Simulation summary

DFT (PBEsol) gives MgCdSi2As4 [I-4] a formation energy of -0.19 eV/atom. Experiment gives SiS2 (I-42d) a = 5.42, c = 8.718 Å (X-ray diffraction). Experiment gives SiS2 (orthorhombic, Ibam) a density of 2.02 g/cm³. r2SCAN meta-GGA predicts that tetragonal SiS2 [I-42d] has a lattice constant a of 5.544 Å, a lattice constant c of 8.697 Å, a density of 2.291 g/cm³ and a mean distance to the nearest neighbour of 2.136 Å.